DFT results

formula & symmetry & case & experimental value & method & result \\
\hline
LiCr$_{2}$(PO$_{4}$)$_{3}$ & Cc & - & - & HSE06 & formation energy -2.2 eV per atom \\
ZrVF$_{6}$ & Fm$\bar{3}$m & - & - & r2SCAN & largest atomic magnetic moment 2.22 μB; saturation magnetization 0.00 T; energy of the lowest non-ferromagnetic order relative to the ferromagnetic state -6 meV per magnetic atom \\
NiAs-type chromium antimonide & - & - & volume = 19.88 Å³/atom (diffraction) & r2SCAN & volume 21 A^3/atom \\
monoclinic ScOF & P21/c & - & - & r2SCAN & shear modulus of elasticity 69 GPa; E 181 GPa \\
Fe$_{8}$O$_{9}$ & P$\bar{1}$ & - & - & r2SCAN+U & total magnetic moment per atom 0.0 μB per atom \\
CuMnCl3 & R-3 & - & - & r2SCAN+U & shear modulus of elasticity 10 GPa; E 25 GPa \\
mercury ferrite & Fd$\bar{3}$m & (111) face & - & r2SCAN & surface energy σ 1.1 J/m2 \\
La$_{2}$CuAu$_{2}$ & C2/m & - & - & r2SCAN & calculated E$_{gap}$ 0.0 eV \\
NaCu2NbS4 & Ama2 & - & - & r2SCANh & calculated lowest direct bandgap 2.62 eV; D$_{calc}$ 3.21 g cm⁻³; E$_{hull}$ (compound itself excluded from the hull) 27 meV atom⁻¹ \\
FeCo$_{7}$ & Im$\bar{3}$m & double counting: fixed, bands: pbesol, kelvin: 600 & - & PBEsol+DMFT at 600 K with a fixed double counting, paramagnetic & band gap of the paramagnetic state from DMFT 0.0 eV; maximum persistent local magnetic moment along one axis in the paramagnetic state (DMFT) 2.33 μB; max. local √⟨m_z²⟩ (DMFT) 2.64 μB \\
Mn$_{2}$VGa & Fm$\bar{3}$m & - & ordered moment = 1.28 μB (for Mn, with roughly 8% anti-site disorder, at 6 K, by neutron diffraction), saturation moment per atom = 0.47 μB (L21, at 4.2 or 5 K) & r2SCAN & largest atomic magnetic moment 3.38 μB; saturation magnetization 0.93 T; unsigned degree of spin polarisation at E$_{F}$ 5 % \\
Mn$_{2}$CoIn & Imm2 & - & - & r2SCAN & formation energy 0.0 eV per atom \\
Ti$_{4}$BN$_{2}$ & Cmcm & (001) face & - & r2SCAN & work function 3.9 eV \\
Co$_{13}$Ni$_{2}$ & P$\bar{1}$ & (010) face & - & r2SCAN & surface energy σ 2.6 J/m2 \\
hexagonal InGaO$_{3}$ & - & - & - & r2SCAN+rVV10 & shear modulus of elasticity 83 GPa; E 219 GPa \\
KHS$_{3}$ & P2$_{1}$ & - & - & r2SCAN+rVV10 & shear modulus of elasticity 8 GPa; E 21 GPa \\
Al$_{4}$SnO$_{8}$ & C2/m & - & - & r2SCAN & formation energy -2.9 eV per atom \\
La2Pd3P4 & P-4m2 & - & - & the RPA on the bulk modulus (on r2SCAN's orbitals) & B$_{RPA}$ 125 GPa \\
CrNi3Sb4 & P-3m1 & - & - & r2SCAN & formation energy -0.2 eV per atom \\
HfV$_{2}$Ga$_{4}$ & I4/mmm & (112) face & - & r2SCAN & surface energy σ 1.8 J/m2 \\
Hg$_{2}$ZnTeSe$_{2}$ & Cmc2$_{1}$ & (310) face & - & r2SCAN+rVV10 & surface energy σ 0.3 J/m2 \\
KMgBi & P4/nmm & - & - & r2SCAN & formation energy -0.6 eV per atom \\
PdAu & R$\bar{3}$m & - & - & r2SCAN & volume 16 A^3/atom \\
Ag$_{2}$GeTeO$_{6}$ & R3 & - & - & r2SCAN & D$_{calc}$ 6.60 g cm⁻³; E$_{hull}$ (compound itself excluded from the hull) -7 meV atom⁻¹; E$_{coh}$ per atom 3.92 eV per atom \\